Simulation summary

r2SCAN+rVV10 gives the cesium gold chloride CsAuCl3 (P4/mbm, no. 127) a volume per atom of 29 Å³/atom. Measurements on CsAuCl3 (Fm-3m) find a volume of 28.61 Å³/atom (diffraction).